Computed values

[HSE06] In5AsSb4 (Cm), (010) surface, 4.6 Å film: calculated smallest direct gap = 1.952 eV
[r2SCAN] BaCuO2 (P3121), (10-10) surface, 6.5 Å film: calculated smallest direct gap = 0.687 eV
[HSE06] Ba2HIO, (100)-oriented slab, thickness: approx. 12 Å, indexing: ordered cell, substitution: Ca for outermost Ba: calculated smallest direct gap = 4.384 eV
[LDA] Bi2K3Na3 (11-20) surface (P3m1), 14.1 Å thin film (remark: doubtful: the gap is so narrow that the bands may be crossed or inverted): calculated smallest direct gap = 0.044 eV
[HISS] Pb5S2SeTe2 (010) surface (C2/m), 4.4 Å thin film: calculated smallest direct gap = 2.119 eV
[HSE06] NbO4Y (010) surface (P2/c), 10.8 Å thin film: calculated smallest direct gap = 5.008 eV [measured: bulk NbO4Y (C2/c): band gap 4.4 eV (transmittance)]
[HSE12] AgBS2, (001)-oriented slab, thickness: approx. 9 Å, indexing: ordered cell, substitution: Te for outermost S: calculated smallest direct gap = 2.633 eV
[HSE06] Nb2Te3 (010) surface (P21/m), 3.6 Å thin film: calculated smallest direct gap = 0.451 eV
[HSE06] CaSn2Te3 (10-10) surface (P-3m1), 11.6 Å thin film: calculated smallest direct gap = 1.010 eV
[HSE06] Rb3LuF6 (C2/m), (010) surface, 9.9 Å film: calculated smallest direct gap = 7.109 eV
[HSE06+D3(BJ)] ZnRe2O8 (P-3m1): calculated smallest direct gap = 5.379 eV
[HSE06] BeCl6SbTl (P3): calculated smallest direct gap = 4.780 eV, hole mass (harmonic mean over directions) = 2.130 m_e
[HSE12] CdPb2S3 (Cmcm): calculated smallest direct gap = 1.627 eV, hole mass (harmonic mean over directions) = 0.354 m_e
[HSE06+D3] BrRhTe (P21/m): calculated smallest direct gap = 1.529 eV
[r2SCAN+D3(BJ)] At2Cd (P-3m1), freestanding sheet, 3-layer-thick film: calculated smallest direct gap = 2.063 eV
[HSE06] Fe3Sb2Ti2 (11-20) surface (R3m), 4.2 Å thin film: calculated smallest direct gap = 0.631 eV
[TM] HgGa4P4Se (R3m), (11-20) surface, 7.8 Å film: calculated smallest direct gap = 1.717 eV
[HSE03] MgSSe2Zn2 (100) surface (I-4m2), 6.0 Å thin film: calculated smallest direct gap = 2.965 eV
[HSE06] Ca2O7Ta2 (110) surface (C2/m), 5.4 Å thin film: calculated smallest direct gap = 5.429 eV
[r2SCAN+rVV10] Cs2BaCd2O4 (C2/m), (010) surface, 7.9 Å film: calculated smallest direct gap = 2.053 eV
[r2SCAN] Mg4Se5Zn (11-20) surface (R3m), 6.2 Å thin film: calculated smallest direct gap = 3.049 eV
[HSE06] AlNOZn (Pca21): calculated smallest direct gap = 3.640 eV
[r2SCAN] Cl4SrZn (I41/a): calculated smallest direct gap = 5.202 eV
[HSE06] AgCl6Fr2Sc (Fm-3m): calculated smallest direct gap = 5.164 eV, hole mass (harmonic mean over directions) = 0.884 m_e